Calculated properties

Formula; Symmetry; System; Functional; Remark; Result; experimental value
InScB2N4; I-42m; -; HSE06 hybrid DFT; -; computed lowest direct band-gap energy E_dir 3.513 eV; -
PtMoVTi; #216; -; GGA-PBEsol; -; ΔHf -0.45 eV/atom; -
Ga2InP3; #119; -; PET-OMat-S (machine-learned potential); -; "lowest zone-center optical phonon frequency (negative if imaginary) 72.73 cm^-1; average κL at 300 K 44.13 W m-1 K-1; 300 K lattice thermal conductivity (LTC) transverse to the c axis 50.18 W m-1 K-1; mean phonon thermal conductivity κph at 300 K, excluding phonon-isotope scattering 45.97 W m-1 K-1"; -
SrBaC2O6; #11; -; MACE-MPA-0+D3(BJ) (machine-learned potential); -; "G_Hill 22.86 GPa; aggregate Young's modulus Y (VRH) 60.21 GPa; maximum zone-centre vibrational frequency of the computational cell 1482 cm^-1; polycrystalline Poisson's ratio ν (Hill average) 0.317; polycrystalline P-wave velocity 4.695 km/s; vt (polycrystal) 2.430 km/s"; -
silver sesquioxide; #43; -1.5% uniaxial deformation along [001]; SevenNet-l3i5+D3(BJ) (machine-learned potential); -; lowest zone-center optical phonon frequency (negative if imaginary) 91.11 cm^-1; -
Co6Ru2FeLa3; #12; -; PBEsol+DMFT; -; "long-time d-shell moment in the paramagnet (maximum over sites) 2.128 μB; maximum short-time (τ = 0) d-shell moment 2.525 μB"; -
B2Al3N3P2; #160; -; GGA-PBEsol; -; lowest zone-center optical phonon frequency (negative if imaginary) 97.49 cm^-1; -
AgCsTe; #187; -; ωB97X; -; computed lowest direct band-gap energy E_dir 5.421 eV; -
lithium indium ditelluride; #156; -; WC; -; electron band mass 0.33 m_0; -
TiPdAl5; P4/mmm; -; r2SCAN meta-GGA; -; DOS within ~0.2 eV of EF 0.467 states/eV per atom; -
Bi2ZnK2Cs2; #166; -; SOGGA; -; volume 47.2 Å³ per atom; -
LuY2Cu; P4/mmm; -; SevenNet-0 (machine-learned potential); -; lowest zone-center optical phonon frequency (negative if imaginary) 47.63 cm^-1; -
InPd3; #25; -; PET-OMAD-S (machine-learned potential); -; lowest zone-center optical phonon frequency (negative if imaginary) 66.63 cm^-1; -
AlGaInP3; #9; -; r2SCAN+D4; doubtful: it includes the strain energy of another functional's geometry; ΔHf -0.53 eV/atom; -
K2TeS2; Cmc21; -; HLE16; -; computed E_gap 1.45 eV; -
cubic potassium metatantalate; -; -; r2SCAN meta-GGA; without LO-TO splitting; top zone-centre optical mode 531 cm^-1; highest zone-centre phonon = 546 cm⁻¹ (single crystal, 300 K, hyper-Raman scattering)